Simulation summary

* (11-20) Ti7MnFe16Si8 surface in R3m, no. 160: r2SCAN meta-GGA surface energy 2.59 J/m²
* NaMn2Ge2 in I4/mmm, no. 139: r2SCAN meta-GGA ΔH_f -0.18 eV per atom
* Ti6GaSbH2 in Fm-3m, no. 225: a learned potential, on a structure that the potential relaxed and DFT didn't V_MLIP (MLIP-relaxed geometry, not DFT-relaxed) 13.68 Å^3/atom, energy of formation ΔE_f from a machine-learned interatomic potential at the geometry optimized with that potential rather than DFT -0.431 eV per atom, ΔE_MLIP vs. competing phases (MLIP-relaxed, not DFT-relaxed) 22 meV per atom
* ordered OsTe0.75Se1.25 in R3, no. 146, element: Te: r2SCAN+rVV10, harmonic r2SCAN frequency of the lowest optical mode at Γ (negative values denote imaginary frequencies) 109 cm^-1, highest optical phonon frequency at the Gamma point calculated with r2SCAN without LO/TO splitting 250 cm^-1, lowest phonon frequency at cell-doubling wave vectors from r2SCAN (negative values denote imaginary modes) 72 cm^-1, max. imag. phonon freq. (r2SCAN, listed as negative, 0 if none) 0 cm^-1, r²SCAN maximum phonon frequency ω_max 256 cm^-1, average phonon frequency (r2SCAN) 183 cm^-1
* Hf2Zr2AsN4Br2 in R-3m: r2SCAN+D4 shear modulus 28 GPa, elastic modulus (E) 75 GPa
* α-Ti2Be17, spin-orbit: if heavy: r2SCAN meta-GGA ω_ln 45.0 meV, electron–phonon coupling constant times mean square phonon energy (r2SCAN, including any spin–orbit correction) 786 meV²
* Au3Ge5P6 in I-43m, no. 217, temperature: 900, bands: hse06, carriers: electrons, doping: 19: AMSET without the carriers' screening of phonons (r2SCAN's bands fitted to HSE06's, with spin-orbit coupling) electron mobility at 900 K (AMSET) 288 cm2/V·s, electron drift mobility along the second-best axis at T = 900 K from AMSET 288 cm2/V·s, POP share of the total electron scattering rate at 900 K (pure crystal) 93 %, polar optical phonon scattering rate of electrons in the pure crystal at 900 K 20.4 per ps, electron mobility at n = 10¹⁹ cm⁻³ and 900 K (AMSET) 222 cm2/V·s, electrical conductivity σ calculated with AMSET for 10¹⁹ cm⁻³ electron doping at 900 K 361 S/cm
* PbF2 in Fm-3m: r2SCAN meta-GGA volume 17.3 Å^3/atom; vs experiment: volume = 17.46 Å³/atom (diffraction)
* Gd2HfO5 in Cmcm, no. 63: HSE06 hybrid DFT phonon mean free path at 50% cumulative lattice thermal conductivity at 300 K (BTE, HSE06) 57.0 nm, 4ph share of the total scattering rate of heat-carrying phonons at 300 K (HSE06 phonon BTE) 5.0 %
* (010) HfTi2O6 surface in Pbcn, no. 60: r2SCAN meta-GGA surface energy 1.16 J/m²
* ZrI2 in R-3m, no. 166: r2SCAN+rVV10 incompressibility 30 GPa
* Mn2Co in I4/mmm: r2SCAN meta-GGA largest local moment 3.41 μ_B, saturation magnetic polarisation J_s 0.00 T, Fermi-level spin polarization magnitude 0.00 %, energy by which FM order is favored over the best competing order -180 meV per magnetic atom
* ZnTeO4 in P2/c, no. 13: AMSET without the carriers' screening of phonons (r2SCAN's bands fitted to HSE06's, with spin-orbit coupling) p-type carrier mobility at 900 K computed with AMSET 0.0 cm2/V·s, maximum p-type power factor at 900 K from AMSET 2.1 μW/(cm K²), AMSET-predicted Seebeck coefficient α at n_h = 10¹⁹ cm⁻³ and T = 900 K 611 uV/K, figure of merit zT at 900 K and optimal hole doping, using an assumed value of κ_l 0.18, hole drift mobility along the second-best axis at T = 900 K from AMSET 0.0 cm2/V·s, polar optical phonon scattering rate of holes in the pure crystal at 900 K 1230.2 per ps
* Lu2Cu4O5 in P2_1/m, no. 11: r2SCAN meta-GGA volume 13.7 Å^3/atom
* dolomite-type BaTi(BO3)2: r2SCANh computed smallest valence-to-conduction band separation at the same k-point 3.91 eV, computed band gap with SOC 3.89 eV, density ρ 4.20 g/cm³, decomposition energy ΔE_d (compound minus competing phases) -6 meV per atom
* Ti3VMoC5 in R3m, no. 160: r2SCAN meta-GGA r2SCAN resistivity of a square wire of width 8 nm at 300 K 64.6 micro-ohm cm
* (100) α-SnWO4 surface: r2SCAN+U surface energy 0.39 J/m²
* MgCd2GeTe2Se2 in P3m1, no. 156: a fit to the RPA's screening (on r2SCAN's bands) inverse screening length 1.16 Å⁻¹
* TlInF6 in Pmn21: r2SCAN meta-GGA ε_∞ (r2SCAN) 3.03
* BaNiO3 in Pnma: HSE06 hybrid DFT HSE06 lattice thermal conductivity in the a direction at 300 K from the phonon BTE 38.90 W/m·K, BTE-calculated LTC along the b axis at 300 K using HSE06 2.76 W/m·K, lattice thermal conductivity along the c axis at 300 K (BTE, HSE06) 3.02 W/m·K, phonon mean free path at 50% cumulative lattice thermal conductivity at 300 K (BTE, HSE06) 18.2 nm, directionally averaged lattice thermal conductivity κ_L of the isotopically pure crystal at 300 K from the HSE06 phonon BTE 16.55 W/m·K, 4ph share of the total scattering rate of heat-carrying phonons at 300 K (HSE06 phonon BTE) 7.9 %
* CaAg2GeTe4 in I-42m, no. 121: HSE06 hybrid DFT computed smallest valence-to-conduction band separation at the same k-point 1.41 eV
* Li5Si2B12 in P2_1/m, no. 11: r2SCAN meta-GGA density ρ 1.83 g/cm³, decomposition energy ΔE_d (compound minus competing phases) 44 meV per atom, cohesive energy E_c 5.03 eV per atom, D(E_F) 0.06 per eV per atom
* K2ZrO3 in P6_3/mcm, no. 193: HSE06+D3 volume 14.7 Å^3/atom; vs experiment: K2ZrO3 (Pnma): volume = 18.20 Å³/atom (diffraction)
* AgInTeSe in Pna2_1, no. 33, temperature: 300: Boltzmann equation in PET-MAD, on a structure that the potential relaxed and DFT didn't MLIP-BTE fraction of phonon thermal conductivity arising from intermode tunneling at 300 K 8.99 %, proportion of heat-carrying phonon scattering due to 4-phonon interactions at 300 K (Peierls-Boltzmann equation, machine-learning force field) 25.4 %, MFP below which phonons contribute 50% of κ_lat at 300 K (ML potential, BTE) 69.1 nm, MLIP lattice thermal conductivity in the a direction at 300 K from the phonon BTE 1.03 W/m·K, lattice thermal conductivity along the b axis at 300 K from the Boltzmann transport equation with a machine-learning potential 1.01 W/m·K, lattice thermal conductivity along the c axis at 300 K (BTE, MLIP) 1.22 W/m·K
* CuGaGeSiAs4 in I-4, no. 82: r2SCAN meta-GGA density ρ 5.14 g/cm³, decomposition energy ΔE_d (compound minus competing phases) -2 meV per atom, cohesive energy E_c 3.53 eV per atom
* Ni2MnS3 in P6_3/mmc, no. 194: r2SCAN meta-GGA computed band gap E_g 0.68 eV
* CsHg2F6 in Fm-3m, no. 225: r2SCAN meta-GGA ΔH_f -1.79 eV per atom
* Zr2BeBN in R3m, no. 160: DFT (PBEsol) ΔH_f -1.19 eV per atom
* ZnZr2WO8 in P-1, no. 2: HSE06 hybrid DFT computed smallest valence-to-conduction band separation at the same k-point 4.35 eV
* (10-1) ordered Hf0.5Zr2.5N4 surface in P2_1/m, no. 11: r2SCAN meta-GGA surface energy 1.76 J/m²
* (01-12) Li2Ga3N3H2 surface in R3m, no. 160: r2SCAN meta-GGA surface energy 1.42 J/m²
* SiSe in Cmcm, no. 63: rev-vdW-DF2 magnetization M 0.00 μB/atom